compound, symmetry, system, method, remark, result, measured
hexagonal BaTl2, P6_3/mmc, (20-23) surface plane, r2SCAN+rVV10, -, surface energy γ 0.7 J/m2, -
tetragonal LaMgSi2, I4_1/amd, -, r2SCAN+rVV10, -, net magnetization 0.0 Bohr magnetons per atom, -
MgScAlO4, R3m, temperature: 300, HSE06, -, "lattice part of the thermal conductivity parallel to c at 300 K (Boltzmann transport theory, HSE06 hybrid DFT) 19.43 W/(m·K)", "MgScAlO4 (R-3m): thermal conductivity = 6.2 W/(m K) (295 K, dc heated bar)"
monoclinic ordered PbZr0.75Ti0.25O3, Pm, -, G0W0 with spin-orbit coupling, -, computed electronic band gap 4.0 eV, -
orthorhombic Ba4Lu6O13, Iba2, -, r2SCAN, -, volume 17 Å^3/atom, -
orthorhombic GaTaO4, Pnc2, (210) surface plane, r2SCAN, -, surface energy γ 1.8 J/m2, -
monoclinic CaZn2Te3, Cc, (13-3) surface plane, r2SCAN+rVV10, -, surface energy γ 0.4 J/m2, -
Y2Zr2N3, R-3m, -, PBEsol, -, volume 15 Å^3/atom, -
L12 FeNi3, -, -, G₀W₀@PBEsol, -, electron lifetime at 2 eV (G0W0 on PBEsol) 3.4 fs; inelastic mean free path λ for electrons at 2 eV from one-shot GW with a PBEsol starting point 3.3 nm; inelastic mean free path λ for electrons at 5 eV from one-shot GW with a PBEsol starting point 1.5 nm; quasihole lifetime at 2 eV from one-shot GW on top of PBEsol 2.5 fs; inelastic mean free path λ_h for holes at 2 eV from one-shot GW with a PBEsol starting point 0.5 nm; PBEsol-based G₀W₀ electron inelastic mean free path ratio (majority over minority spin) at 2 eV 10.37, -
monoclinic Sr2BiScO6, P2_1/c, -, r2SCAN, -, computed E_g^dir 2.72 eV, -
LiPd7, Fm-3m, -, r2SCAN, -, ΔE_f -0.2 eV atom⁻¹, -
trigonal K2SO3, P-3m1, -, strained cells' stresses (r2SCAN), -, longitudinal elastic modulus (AMSET input) 49 GPa, -
tetragonal ZnMn2O4, I4_1/amd, -, "HSE06, on the structure from r2SCAN+U, of the electrons alone, at long wavelengths", -, n 2.126; double refraction 0.254, "refractive index = 2.1 (at 589 nm, least principal value)"
hexagonal KSc3Se4, P6_3/mmc, -, linear response in r2SCAN, -, EPC constant λ 0.60, -
Sc2Cu2P3, C2/m, -, r2SCAN, -, shear modulus G 64 GPa; Young's modulus (Y) 160 GPa, -
rhombohedral Y8C3N, R-3m, -, r2SCAN+rVV10, -, net magnetization 0.1 Bohr magnetons per atom, -
distorted inverse trirutile Mn2TeO6, -, -, r2SCAN, -, shear modulus G 73 GPa; Young's modulus (Y) 194 GPa, -
Ta3Mo, Immm, -, "the bands' velocities (r2SCAN, with PBEsol's spin-orbit correction)", -, "plasma energy ħω_p calculated with r2SCAN, including any SOC shift 6.03 eV", -
orthorhombic SnB4S7, Pmn2_1, -, an optimally tuned hybrid (PBE-based), -, tuned short-range Hartree–Fock exchange fraction 28.8 %; spread Ω of the Wannier function used in the optimal tuning 1.97 Å², -
cubic Pa2Co6C, Fm-3m, -, r2SCAN, -, shear modulus G 54 GPa; Young's modulus (Y) 150 GPa, -
tetragonal Dy5P4S, I4/m, -, r2SCAN, -, volume 22 Å^3/atom, -
monoclinic BiSbTe3, P2_1/m, "temperature: 600, bands: hse06, carriers: electrons, doping: 19", perturbation theory (r2SCAN), -, electronic dielectric constant supplied to AMSET 28.7, -
SmPdCd, P-62m, -, r2SCAN, 4f moments left out, net magnetization 0.0 Bohr magnetons per atom, -
tetragonal Sc5CS4, I4/m, -, r2SCAN, -, bulk modulus 106 GPa, -
tetragonal Mn3Co3Ga2, P-4m2, -, r2SCAN, -, shear modulus G 89 GPa; Young's modulus (Y) 222 GPa, -
rocksalt ScC, -, -, r2SCAN, -, net magnetization 0.0 Bohr magnetons per atom, -
rhombohedral ordered Mg0.5Hg0.5O, R-3m, "temperature: 300, mass of: Hg, mass: 24.3", "Boltzmann equation in r2SCAN, with Hg's mass set to 24.3", -, "Tr(κ_ph)/3 at T = 300 K from the phonon Boltzmann equation at the r2SCAN level, with one atomic species assigned a different mass 30.39 W/(m·K); maximum directional κ_L at 300 K from the r2SCAN phonon Boltzmann transport equation with one element's mass modified 42.28 W/(m·K); κ_lat along the lowest-conductivity axis (T = 300 K, BTE, r²SCAN, mass of one atomic species changed) 24.44 W/(m·K); κ_lat anisotropy ratio (max/min) at 300 K from the r2SCAN phonon BTE with mass substitution on a single element 1.73; direction-averaged κ_L at 300 K without isotope scattering (r2SCAN phonon BTE, modified atomic mass for one element) 31.14 W/(m·K); mean relative phonon linewidth at 300 K (BTE, r2SCAN, one element's mass changed) 1.16 %", -
orthorhombic ZrBi, Cmcm, -, "r2SCAN, from the optical spectrum", -, plasma frequency of the conduction electrons 2.24 eV, -
orthorhombic LaTaO4, Pbcm, -, DD-r2SCANH with spin-orbit coupling, -, DD-r²SCANH E_g(min. direct) − E_g(fundamental) 0.00 eV, -
orthorhombic Nb4SnC2, Cmcm, -, "Ziman's formula (on r2SCAN's electron-phonon coupling, with PBEsol's spin-orbit correction)", -, "temperature coefficient of the phonon-limited resistivity at 300 K (r2SCAN, with any spin-orbit correction) 0.384 % per K", -
orthorhombic BaFeF4, Cmc2_1, -, r2SCAN+rVV10, -, "highest longitudinal piezoelectric charge constant 3.05 pC/N; maximum longitudinal piezoelectric stress coefficient 0.19 C/m2; largest transverse piezoelectric stress coefficient e31,f of a film clamped in plane 0.41 C/m2; hydrostatic piezoelectric strain constant 4.3 pC/N; minimum principal strain per unit electric field along the polar axis -2.5 pC/N; largest shear piezoelectric strain constant 14.1 pC/N", -
monoclinic ordered Mg0.25Cd0.25Zn0.5S, Pc, -, r2SCAN, -, net magnetization 0.0 Bohr magnetons per atom, -